DFT results

Within MACE-MPA-0 (machine-learned potential), RuCoAl2 (P4/mmm) is found to have an atomic volume of 12.7 Å³/atom. Within MACE-MPA-0+D3(BJ) (machine-learned potential), LiNbO3 (LN) (Pna21) ((001)-plane biaxial strain: +1.2%) is found to have an atomic volume of 11.0 Å³/atom. Measurements on unstrained LiNbO3 (R3c) find a volume of 10.63 Å³/atom (293 K, diffraction). Within DFT (LDA), Mn (manganese metal) (Fm-3m) is found to have a C44 of 199.2 GPa, a Hill-averaged Poisson ratio of 0.313, a longitudinal wave velocity of the polycrystalline aggregate of 7.760 km/s, a transverse elastic wave velocity in the polycrystal of 4.046 km/s and an elastic Debye temperature θD of 624.0 K. Measurements on Mn (A12, I-43m) find a longitudinal speed of sound of 5560 m/s, or 5.56 km/s and a transverse speed of sound of 3280 m/s, or 3.28 km/s. Measurements on Mn (I-43m) find a Debye temperature of 410 K (calorimetric, low-temperature limit). Measurements on Mn (cubic) find a Poisson's ratio of 0.24. A 2D sheet of As2Se3 (arsenic selenide) was studied in DFT (LDA), where its lowest zone-center optical phonon frequency (negative if imaginary) equals 22.02 cm⁻¹. RuCo2NiSi8 (P2/m) ((100)-plane biaxial strain: -1.2%) was studied in DFT (r2SCAN), where its calculated VBM–CBM gap equals 0.00 eV. Within MACE-MPA-0 (machine-learned potential), Hf2VRh (I41/amd) is found to have a G_Hill of 55.64 GPa, an E_Hill of 146.6 GPa, a largest normal-mode wavenumber at the simulation cell's Brillouin-zone center of 185.8 cm⁻¹, a ΔE relative to the P4/mmm ordered structure (33% unlike pairs) of 3.133 meV atom⁻¹, a Hill-averaged Poisson ratio of 0.317 and a longitudinal wave velocity of the polycrystalline aggregate of 4.155 km/s. Within MACE-MPA-0 (machine-learned potential), Sr2TiSnO6 (P4/mmm) (ε_[100] = +0.5%, uniaxial) is found to have an E_strain of 0.236 meV atom⁻¹ and a σ (uniaxial, tension positive) of 1.151 GPa. Within DFT (LDA), ZrS2 (zirconium(IV) sulfide) (P-3m1) (remark: doubtful: it includes the strain energy of another functional's geometry) is found to have a ΔE relative to P42/nmc of -161.3 meV atom⁻¹. Within GFN1-xTB (tight binding), Si7C3 (Imm2) is found to have an atomic volume of 15.4 Å³/atom. Within DFT (LDA), h-boron nitride (under 4.5 GPa pressure) is found to have an atomic volume of 8.0 Å³/atom. When BN (P63/mmc) at ambient pressure is measured, the volume is 9.04 Å³/atom (diffraction). TiTaAl2 (Pmmm) was studied in DFT (PBEsol), where its DOS within ~0.2 eV of EF equals 0.633 states/eV per atom, its average Fermi velocity equals 4.117 10⁵ m/s, its G_Hill equals 72.12 GPa, its E_Hill equals 185.2 GPa, its unscreened plasma energy averaged over polarisation directions equals 5.116 eV and its product of resistivity and electron mean free path, averaged over directions equals 9.961 10⁻¹⁶ Ω m². Ti2MoNiSi4 (Pm) was studied in MACE-MPA-0 (machine-learned potential), where its formation energy per atom equals -0.48 eV per atom. A 2D sheet of Bi3SbTe6 (both in-plane lattice constants changed by +0.5%) was studied in HSE06@PBE, where its valence band maximum below the vacuum level equals 5.45 eV. Sn2GeC (P3m1) was studied in PET-OMAD-S (machine-learned potential), where its C44 equals 32.64 GPa, its Hill-averaged Poisson ratio equals 0.311, its empirical Vickers hardness estimate equals 4.752 GPa, its longitudinal wave velocity of the polycrystalline aggregate equals 4.304 km/s, its transverse elastic wave velocity in the polycrystal equals 2.255 km/s and its elastic Debye temperature θD equals 269.6 K. BaSrHfTiO6 (Pmmm) ((100)-plane biaxial strain: -2%) was studied in HSE03, where its calculated Eg^dir equals 3.813 eV. MgLa2BiO6 (R-3) (at 8 GPa) was studied in revPBE+D3(BJ), where its DOS within ~0.2 eV of EF equals 0.433 states/eV per atom. Within DFT (PBEsol), MgCdZn2O4 (Cm) (ε_[010] = -1.5%, uniaxial) is found to have an atomic volume of 12.8 Å³/atom. Within GFN1-xTB (tight binding), a 2D sheet of WMoS4 (uniaxial strain εyy = -0.75%, y in-plane and ⊥ shortest lattice vector) (remark: doubtful) is found to have a harmonic average of the effective mass of holes over crystal directions of 1.211 m0. Zn3SiO5 (P4/nmm) ((001)-plane biaxial strain: +1%) was studied in PBE0@PBE, where its calculated Eg^dir equals 4.117 eV. Si7Ge (P-43m) was studied in DFT (LDA), where its bulk modulus K equals 94 GPa. Within PET-OMat-S+D3(BJ) (machine-learned potential), LuVS4 (I41/amd) (remark: without LO-TO splitting) is found to have a top zone-centre optical mode of 514 cm⁻¹. WZrS2Te2 (P-6m2) was studied in r2SCAN+rVV10, where its DOS within ~0.2 eV of EF equals 0.559 states/eV per atom. Within GFN1-xTB (tight binding), Sn2GeSi5 (Cm) (remark: without LO-TO splitting) is found to have a top zone-centre optical mode of 458 cm⁻¹. CuAlCr4S8 (F-43m) ((111)-plane biaxial strain: -2%) was studied in DFT (PBE), where its calculated VBM–CBM gap equals 0.00 eV. Within DFT (PBEsol), ScNbO4 (scandium niobate) (Pmn21) (ε_[001] = -1%, uniaxial) is found to have an E_strain of 0.874 meV atom⁻¹ and a σ (uniaxial, tension positive) of -2.319 GPa. Co2NiSi6 (Cmmm) was studied in DFT (r2SCAN) (remark: doubtful: it includes the strain energy of another functional's geometry), where its formation energy per atom equals -0.43 eV per atom. Pb6W2O10Br3Cl (Amm2) (+1% uniaxial strain along [001]) was studied in HSE06@PBE, where its calculated Eg^dir equals 3.929 eV. Within DFT (r2SCAN), PdCo2Ni (P4/mmm) is found to have a DOS within ~0.2 eV of EF of 0.807 states/eV per atom, an average Fermi velocity of 3.839 10⁵ m/s, a spin polarization ratio near the Fermi energy of -64.52 % and a largest local spin magnetic moment μ_spin of 2.007 μB. Within DFT (PBE), zinc-blende GaN (F-43m) (+2% biaxial strain in the (110) plane) is found to have an electron effective mass m* of 0.14 m0. Experimentally, unstrained GaN (zincblende, F-43m) has an electron mass of 0.15 m_e (band edge). Within SCAN, SrPbSn2O6 (I-42m) (ε_[001] = -2%, uniaxial) is found to have a calculated Eg^dir of 2.184 eV. Within DFT (r2SCAN), willemite-II silicon nitride ((001)-plane biaxial strain: +1%) is found to have a calculated Eg^dir of 4.754 eV. As measured, unstrained Si3N4 (c (cubic), Fd-3m) has a band gap of 4.8 eV. Within PBEsol+D3(BJ), Mg2Pb (P-3m1) is found to have an atomic volume of 23.6 Å³/atom. Experimentally, Mg2Pb (Fm-3m) has a volume of 26.38 Å³/atom (293 K, diffraction).